Simulation summary

## KAcPb₂Se₄ in I4/mmm
PBEsol results
average volume per atom: 30.1 Å3/atom

## Cs2KNaOI2 in Immm
LDA results
average volume per atom: 34.5 Å3/atom

## BSi₂As in I4̄2d, +0.75% biaxial strain parallel to (001)
HSE06 results
average volume per atom: 16.3 Å3/atom

## TiTaNi₂Al₄ in Pmm2, uniaxial [001] strain of -1%
PBEsol results
average volume per atom: 14.1 Å3/atom

## Ir₂InCd in P4/mmm
AM05 results
average volume per atom: 16.3 Å3/atom

## ordered Ba₀.₃₇₅Sr₀.₆₂₅Pb₂ in Pm
PBEsol results
average volume per atom: 33.6 Å3/atom

## SrMg₂NSb in P4/mmm
PBEsol results
average volume per atom: 20.2 Å3/atom

## Na₂TaNbO₆ in Imm2
MACE-MPA-0 (machine-learned potential) results
average volume per atom: 12.9 Å3/atom

## Cu₂AuIn in P4/mmm
rev-vdW-DF2 results
average volume per atom: 15.5 Å3/atom

## Li3UO4 in I4/mmm, +1% uniaxial strain along [100]
PBEsol results
average volume per atom: 10.4 Å3/atom

## Cu₂CdSiS₄ in Pmn2₁, external pressure of 10 GPa
PBEsol results
average volume per atom: 17.0 Å3/atom
measured: Cu2CdSiS4 (Pmn21) at ambient pressure: volume = 19.24 Å³/atom (diffraction)

## InAu₂Sb in R3̄m, uniaxial [11̄00] strain of +2.4%
PET-OMat-S (machine-learned potential) results
average volume per atom: 23.8 Å3/atom

## Mg2Si in P63/mmc
LDA results
average volume per atom: 19.3 Å3/atom
measured: Mg2Si (Fm-3m): volume = 21.22 Å³/atom (diffraction)

## NaGaAs in C2/m, -3% biaxial strain parallel to (001)
B3LYP results
average volume per atom: 23.6 Å3/atom

## CsKCa₂As₂ in P4mm
PBEsol results
average volume per atom: 34.2 Å3/atom

## MgHgZnSe₃ in Cm
r²SCAN results
average volume per atom: 26.0 Å3/atom